Computed values

rev-vdW-DF2 run on r-BN (R3m), sheet, 2 layers finished: calculated band gap = 4.38 eV; vs experimental value: BN (R3m): optical gap = 6.15 eV (film, 1 layer, 4 K, deep-UV reflectance contrast)
HSE06@PBE run on Sr2CN2Cl2 (C2/m), (100) surface, 9.5 Å film finished: calculated band gap = 4.46 eV